Calculated properties

When SnO2 (P42/mnm) is measured, the ionisation energy is 7.9 eV (valence band maximum relative to vacuum). At the LAK level, the (001) surface of anatase-type SnO2 [I41/amd] (15.6 Å film) shows an E_vac − E_VBM of 6.7 eV.

At the PBEsol level, the (100) face of ordered Si1.5Ge0.5C [No. 119] (9.7 Å film) shows a calculated bandgap energy of 0.0 eV.

According to PBE, the (110) face of rock-salt strontium oxide [No. 225] (7.2 Å film) (remark: doubtful: it includes the strain energy of another functional's geometry) has a surface energy γ of 1.1 J/m².

According to LDA, a nanosheet of Si1 Sn1 Te1 [No. 129] (2 layers) has an average DOS within approximately ±0.2 eV of the Fermi level of 0.479 states/eV per atom.

According to PBEsol, a (001) slab of Al3 Ru2 (about 14 Å thick) (remark: doubtful) has an average DOS within approximately ±0.2 eV of the Fermi level of 0.206 states/eV per atom.

When NiFe (alloy, Fm-3m) is measured, the ordered moment is 2.6 μB (for Fe, neutron diffuse scattering). At the r2SCAN level, tetrataenite (NiFe) shows an average DOS within approximately ±0.2 eV of the Fermi level of 0.549 states/eV per atom, a mean carrier speed at the Fermi energy of 5.647 10⁵ m/s, a spin polarization near the Fermi level of -52.81 % and a largest single-site spin moment (m_max) of 2.897 μ_B.

At the PBE+D3(BJ) level, a substitutional Cl impurity at the Se site (Cl_Se) (next to 3 Ta) in Mo1 Se4 Ta1 [No. 187] (1 in 16) shows an average DOS within approximately ±0.4 eV of the Fermi level of 0.267 states/eV per atom.

At the revPBE level, ordered Sn0.375Si0.625 [No. 156] shows an average DOS within approximately ±0.4 eV of the Fermi level of 0.197 states/eV per atom.